HSE06+D3 predicts that CS$_{2}$ (carbon disulfide) (space group P4$_{2}$/mnm, No. 136) has a theoretical band gap of 4.1 eV.

r²SCAN+D3(BJ) predicts that Nb$_{3}$Se$_{2}$ (space group I4/mmm, No. 139) ((001)-plane biaxial strain: +3%) has a density of states within about 0.2 eV of the Fermi level of 0.452 states/eV per atom, an energy relative to the unstrained cell of 37.56 meV/atom and a mean in-plane stress, positive in tension of 10.19 GPa.

r2SCAN meta-GGA gives Cu$_{4}$PtAl$_{5}$ (space group P4/mmm, No. 123) (remark: without LO-TO splitting) a highest zone-center phonon frequency of 376 cm-1.

DFT (PBEsol) predicts that Rh2Co2PtAl5 (space group C2/m) has a formation energy of -0.9 eV/atom.

SevenNet-l3i5 (machine-learned potential) predicts that CaBi$_{2}$TiO$_{6}$ (space group R3, No. 146) (at a pressure of 8 GPa) has a volume of 13 Å³/atom.

DFT (PBEsol) predicts that UPt$_{2}$Sn (space group P6$_{3}$/mmc, No. 194) ((0001)-plane biaxial strain: +2.4%) has a net magnetic moment of 0.3 μB/atom.

DFT (PBEsol) gives Ba$_{4}$In (space group I4/m, No. 87) a volume of 49 Å³/atom.

mBJ gives Rb$_{2}$KAg$_{3}$Sb$_{2}$ (space group R$\bar{3}$m, No. 166) a hole mass (harmonic mean over directions) of 0.948 m_e.

r2SCAN meta-GGA gives Ni$_{2}$TaAl (space group P4/mmm, No. 123) an elastic Debye temperature of 402.1 K. In experiments on Ni2TaAl (Fm-3m), the Debye temperature is 299 K (calorimetric, low-temperature specific heat).

DFT (PBEsol) predicts that Pb$_{4}$Sn$_{3}$Te$_{7}$ (space group R3m, No. 160) ((0001)-plane biaxial strain: -2.4%) has a volume of 32 Å³/atom.

DFT (PBEsol) gives SrCu$_{4}$P$_{3}$ (space group P4/mmm, No. 123) a density of states within about 0.2 eV of the Fermi level of 0.282 states/eV per atom.

r²SCAN+rVV10 gives Ti$_{2}$Pt$_{8}$Zn$_{3}$InGa$_{2}$ (space group I4/mmm, No. 139) a density of states within about 0.4 eV of the Fermi level of 0.341 states/eV per atom.

r²SCAN+rVV10 gives Ga$_{2}$Se$_{2}$Te (space group R3m, No. 160) a density of 5.989 g/cm³, a mean distance to the nearest neighbour of 2.620 Å, a lattice constant a of 3.766 Å, a lattice constant c of 28.78 Å and a mean distance from the Ga site to its 6 nearest neighbours of 2.686 Å.

HSE06 hybrid DFT predicts that In3Al2B3P8 (space group P222) (+2% biaxial strain in the (010) plane, other dimensions held) has a theoretical band gap of 1.3 eV.

PET-OMat-S (machine-learned potential) predicts that Ge$_{2}$Si$_{2}$C (space group Imm2, No. 44) (remark: without LO-TO splitting) has a highest zone-center phonon frequency of 577 cm-1.

DFT-LDA gives Zn$_{4}$InGaO$_{7}$ (space group P6$_{3}$/mmc, No. 194) (remark: doubtful: it includes the strain energy of another functional's geometry) a formation energy of -1.8 eV/atom.

EAM (force field) gives Co$_{2}$NiAg (space group P2$_{1}$/m, No. 11) a bulk modulus of 143 GPa.

SevenNet-0 (machine-learned potential) predicts that YCu$_{2}$BiO$_{2}$Se$_{2}$ (space group Cmm2, No. 35) (Cmm2-type ordering) has a volume of 17 Å³/atom.

HSE06+D3(BJ) predicts that C2H6Cd (space group P21/c) has a theoretical band gap of 4.8 eV.

r2SCAN meta-GGA gives V3PbC (space group Cmcm) (at 4 GPa) a volume of 14 Å³/atom.

HSE06 hybrid DFT gives NiFe (space group P4$_{2}$/mmc, No. 131) (initial structure: P42/mmc) a density of states within about 0.2 eV of the Fermi level of 0.320 states/eV per atom, a spin polarisation near the Fermi level of -44.70 % and a largest spin moment on one atom of 3.289 μB. In experiments on Fe0.5Ni0.5 (alloy, Fm-3m), the ordered moment is 2.54 μB (single crystal, for Fe, 300 K, disordered, neutron scattering).

r2SCAN meta-GGA predicts that Zr$_{3}$Ni$_{4}$Zn$_{2}$ (space group C2/m, No. 12) has a formation energy of -0.4 eV/atom.

MACE-MPA-0 (machine-learned potential) predicts that Cu$_{4}$As$_{6}$N$_{12}$O (space group I$\bar{4}$3m, No. 217) has a longitudinal speed of sound in a polycrystal of 5.154 km/s, a transverse speed of sound in a polycrystal of 2.359 km/s and an elastic Debye temperature of 339.6 K.

BEEF-vdW gives CrAu$_{5}$ (space group C2/m, No. 12) a density of states within about 0.4 eV of the Fermi level of 0.387 states/eV per atom and a largest spin moment on one atom of 3.694 μB.

DFT (PBEsol) gives ordered LaTa$_{0.5}$Nb$_{0.5}$N$_{2}$O (space group Pm, No. 6) a static dielectric constant of 169.

HSE06@PBE predicts that ordered Si$_{0.5}$Ge$_{0.5}$O$_{2}$ (space group Cmmm, No. 65) has a theoretical band gap of 5.2 eV.

DFT (PBEsol) predicts that Sc$_{3}$Au$_{2}$Zn$_{2}$In$_{2}$ (space group Cm, No. 8) (fixed Sc$_{3}$Au$_{2}$Al$_{2}$Zn$_{2}$ cell) has an elastic Debye temperature of 310.5 K.

DFT (PBEsol) gives Hg2Tl4SeO (space group P2/m) a shear modulus (Hill average) of 6.63 GPa, a Young's modulus (Hill average) of 18.00 GPa, a Poisson's ratio (Hill average) of 0.357, a longitudinal speed of sound in a polycrystal of 1.723 km/s, a transverse speed of sound in a polycrystal of 0.813 km/s and an elastic Debye temperature of 90.61 K.

GAM predicts that Al8GaSi (space group P1) has a theoretical band gap of 0.0 eV.

r2SCAN meta-GGA predicts that Ti$_{2}$As (space group Pnma, No. 62) (fixed Ti$_{2}$P cell) has a theoretical band gap of 0.0 eV.

r2SCAN meta-GGA gives Nb$_{2}$Pt$_{7}$ (space group C2/m, No. 12) a density of 17.63 g/cm³, a mean distance to the nearest neighbour of 2.593 Å, a lattice constant a of 4.969 Å, a lattice constant b of 9.320 Å, a lattice constant c of 6.780 Å and a β of the conventional cell of 111.5 °.

PBEsol+D3 predicts that zinc-blende indium phosphide (+6.75% [001]/[110] shear strain) has a mean electron effective mass of 0.05 m_e. Measurements on unstrained InP (zincblende, F-43m) find an electron mass of 0.077 m_e (300 K).